Computed values

DSH predicts that tetragonal CdZn2S3 in I-4m2, No. 119 (+3% biaxial strain in the (001) plane) has a calculated energy gap of 3.12 eV.
GLLB-SC predicts that monoclinic ordered AgGaS0.5Se1.5 in C2, No. 5 (+1.6% biaxial strain in the (001) plane, other dimensions held) has a calculated energy gap of 1.28 eV.
HSE06 hybrid DFT predicts that KLi2Sb in R3m has a calculated energy gap of 0.98 eV.
rVV10 predicts that Sn2Cd3SeTe4 in R-3m has a calculated energy gap of 0.00 eV.
DD-r2SCANH gives tetragonal Cs2SrH4 in I4/mmm, No. 139 (on the lattice of Cs2CaH4) a calculated energy gap of 5.22 eV.
r2SCAN+rVV10 predicts that SnSi4O9 in C2 (on the lattice of SnGe4O9) has a calculated energy gap of 4.11 eV.
GW (G0W0 from PBEsol) gives monoclinic H2CdO2 in Cm, No. 8 a calculated energy gap of 3.32 eV. In the lab, H2CdO2 (P-3m1) shows a band gap of 4.45 eV (nanostructure, 40 nm, optical absorption).
SCAN+rVV10 gives rhombohedral MgSc2SnO6 in R3, No. 146 a calculated energy gap of 4.47 eV.
HSE06 hybrid DFT predicts that orthorhombic Ag2HgGeSe2Te2 in Fmm2, No. 42 (+3% uniaxial strain along [100]) has a calculated energy gap of 0.47 eV.
HSE06 hybrid DFT predicts that orthorhombic ZnAlAsO in Pca2_1, No. 29 has a calculated energy gap of 1.45 eV.
HISS predicts that hexagonal Ni2GaSi in P6_3/mmc, No. 194 has a calculated energy gap of 0.00 eV.
WC predicts that tetragonal Cs2AuCdI in P4/nmm, No. 129 (at 8 GPa) has a calculated energy gap of 0.00 eV.
HSE06 hybrid DFT gives rhombohedral Ta2Co3Cu in R-3m, No. 166 (+2.25% shear strain between [0001] and [1-100]) a calculated energy gap of 0.00 eV.
HISS gives tetragonal ordered Ge0.5Sn0.5PbC in I-4m2, No. 119 a calculated energy gap of 0.00 eV.
r2SCANh gives trigonal AcCuSeO6 in P312, No. 149 a calculated energy gap of 2.10 eV.
evGW0@PBEsol predicts that rhombohedral NaRhTe2 in R-3m, No. 166 has a calculated energy gap of 1.04 eV.
HSE06 hybrid DFT gives tetragonal PdNiGe in P4/nmm, No. 129 (+1.5% uniaxial strain along [110], other dimensions held) a calculated energy gap of 0.00 eV.
GGA-PBEsol predicts that orthorhombic ordered In0.5Ga0.5P in Cmmm, No. 65 has a calculated energy gap of 0.96 eV. When In0.5Ga0.5P (alloy, F-43m) is measured, the band gap is 1.98 eV.
HSE06 hybrid DFT predicts that Cd2Sn2P3Sb in C2 has a calculated energy gap of 0.78 eV.
DD-PBE0 predicts that monoclinic CdZn2SeTe2 in P2, No. 3 has a calculated energy gap of 0.71 eV.
BEEF-vdW gives hexagonal ordered Rb0.5Cs0.5YS2 in P-6m2, No. 187 a calculated energy gap of 2.45 eV.
GW (G0W0 from HSE06) gives monoclinic NbVS5 in P2_1/m, No. 11 a calculated energy gap of 0.80 eV.
BEEF-vdW predicts that CdSiBr6 in R-3 has a calculated energy gap of 1.12 eV.
HSE12 predicts that SnPtSe4 in Imma has a calculated energy gap of 1.31 eV.
HSE06 hybrid DFT predicts that ScZr2N in Cmmm has a calculated energy gap of 0.00 eV.
HSE06 hybrid DFT gives monoclinic TaGa in P2_1/m, No. 11 a calculated energy gap of 0.00 eV.
HSE06 hybrid DFT predicts that Ti3AlN4 in Pm-3m has a calculated energy gap of 0.00 eV.
r2SCAN meta-GGA predicts that NbMoCuAl5 in Pmm2 has a calculated energy gap of 0.00 eV.
HSE06 hybrid DFT predicts that tetragonal ordered PbS0.8Se0.2 in I4/mmm, No. 139 has a calculated energy gap of 0.77 eV.
HSE06 hybrid DFT gives tetragonal silver aluminium diselenide in P4_2/m, No. 84 a calculated energy gap of 3.41 eV. In experiments on AgAlSe2 (I-42d), the band gap is 2.5 eV.
HSE06 hybrid DFT predicts that orthorhombic ordered MoGe0.25Si1.75 in Pmm2, No. 25 has a calculated energy gap of 0.00 eV.
HSE06 hybrid DFT predicts that monoclinic ordered NbGe0.75Sn0.25 in Pm, No. 6 has a calculated energy gap of 0.00 eV.